Calculated properties

FeSi [Pm-3m], +2% biaxial strain in the (110) plane by r²SCAN -> calculated band gap 0.00 eV; vs lab value: unstrained FeSi (B20, P213): band gap 0.06 eV (approximate value)
AlGa3Sb2As2 [Fmm2] by PET-OMat-S (machine-learned potential) -> volume 26.9 Å³/atom
2H-InAs, +2% uniaxial strain along [11-20], other dimensions held by HISS -> calculated band gap 0.71 eV; vs lab value: InAs (wurtzite, P63mc): band gap 0.44 eV (nanostructure, 300 K, polarized photocurrent spectroscopy)
TiSiC2 [R3m], +2% biaxial strain in the (0001) plane, other dimensions held by r²SCAN -> static permittivity 18.4
Cr2RhAu5 [I4/mmm] by PBEsol+DMFT -> calculated band gap 0.00 eV
Ti10CdIn [C2/m], -1% uniaxial strain along [100] by GGA-PBEsol -> volume 17.1 Å³/atom
PtMo2Ti3 [P4/mmm], at 6 GPa by HISS -> calculated band gap 0.00 eV
Sn2PbCaTe4 [P2/m] by rev-vdW-DF2 -> volume 34.2 Å³/atom
Sn3S4Se2 [C2/m] by LDA (remark: without LO-TO splitting) -> top optical phonon 319 cm-1
Al3InP3As [P3m1] by r²SCAN -> volume 22.4 Å³/atom
Zn2AlBiO6 [R3], -3% biaxial strain in the (11-20) plane, other dimensions held by r²SCAN -> calculated band gap 1.51 eV
Ga2CuAgO4 [P-6m2], at 4.5 GPa by r²SCAN -> lowest optical phonon at the zone centre (negative if imaginary) 40.31 cm⁻¹